Computed values

formula; symmetry; system; method; remark; result; measured
Ga2SeS2; Imm2; -; r2SCAN+D4; -; calculated band gap Eg 1.12 eV; -
Cu2GaBS4; I-4; -; r2SCAN; -; E_form -0.58 eV atom⁻¹; -
infinite-layer LaNiO2; -; biaxially strained by -1.6% in the (001) plane; r2SCAN; "doubtful; without LO-TO splitting"; highest-frequency Γ mode without LO–TO splitting 598 1/cm; -
Ga2InN4Sc; P2/m, No. 10; uniaxial strain ε = +3% along [001]; r2SCAN; -; "length of lattice vector a 5.428 Å; b lattice parameter 3.100 Å; c-axis lattice parameter 5.558 Å; density 6.761 g/cm3; mean nearest-neighbour (NN) spacing 2.166 Å; minimum distance from N to its nearest neighbors 2.109 Å"; -
In4NAs3; R3m; -2.4% biaxial strain in the (0001) plane; r2SCAN; without LO-TO splitting; highest-frequency Γ mode without LO–TO splitting 500 1/cm; -
rock-salt MgSe; Fm-3m; -1.5% uniaxial strain along [111]; TASK; -; calculated band gap Eg 4.00 eV; unstrained MgSe (zinc blende, F-43m): band gap = 4.05 eV (300 K)
CaLiN; Pnma, No. 62; -; r2SCAN; -; "average lattice thermal conductivity at 300 K 8.901 W/m·K; orientation-averaged phonon thermal conductivity at 300 K for isotopically pure material 9.051 W/m·K"; -
AsF5Rb2; I4mm, No. 107; -; GW (G0W0@LDA); -; calculated band gap Eg 8.18 eV; -
AgCuS4SiZn; I-4, No. 82; -; PBEsol; -; cell volume per atom 18.8 Å³ per atom; -
Pt3Si3Ti2Zr; P3m1, No. 156; biaxially strained by +1% in the (0001) plane; HSE06; -; calculated band gap Eg 1.69 eV; -
Ag8HfMg2Ti; Immm, No. 71; -; HSE06; -; calculated band gap Eg 0.00 eV; -
scandium orthovanadate (ScVO4); P2/c, No. 13; uniaxial strain ε = -0.8% along [010]; r2SCAN; -; calculated min. direct gap 2.373 eV; unstrained ScVO4 (I41/amd): optical gap = 3.49 eV (77 K, lowest band of the luminescence excitation spectrum)
AgCuInY; F-43m, No. 216; -; PBEsol; -; cell volume per atom 19.0 Å³ per atom; -
GeH2Se; Cm, No. 8; -; optB88-vdW; -; cell volume per atom 21.9 Å³ per atom; -
BeNa2SiSe4; I-4; -; PBEsol; -; E_form -0.81 eV atom⁻¹; -
Sr3N2; C2/m; -; PBEsol; -; calculated min. direct gap 0.865 eV; -
Ag5Zn; P-6m2, No. 187; -; PET-MAD-S 1.6 (machine-learned potential); -; bulk modulus B 84 GPa; -
CaO6PbSe; P312, No. 149; -; SevenNet-0 (machine-learned potential); -; "G_Hill 38.36 GPa; VRH-averaged elastic modulus E 100.8 GPa; elastic stiffness coefficient c11 196.1 GPa; elastic stiffness coefficient c12 115.0 GPa; elastic stiffness coefficient c13 43.22 GPa; elastic stiffness coefficient c33 101.1 GPa"; -
FNaO4SZn; C2/c, No. 15; -; BEEF-vdW; -; cell volume per atom 12.3 Å³ per atom; -
I4InNaRb2; P2/m, No. 10; +1.5% biaxial strain parallel to (100), zero out-of-plane strain; r2SCAN; -; "mean nearest-neighbour (NN) spacing 3.487 Å; minimum distance from Rb to its nearest neighbors 3.639 Å; d_max from Rb to its first coordination shell 3.771 Å"; -
Li3SbSe4; I-42m, No. 121; -; HSE06; -; E_form -0.87 eV atom⁻¹; -
Al3As2P; Imm2; -; HSE06; -; calculated band gap Eg 2.14 eV; -
HfPd5Zn; P4/mmm, No. 123; -; SG4; -; E_form -0.58 eV atom⁻¹; -
α-zinc pyrovanadate; C2/c, No. 15; biaxially strained by +2% in the (001) plane; r2SCAN0; -; calculated min. direct gap 5.255 eV; -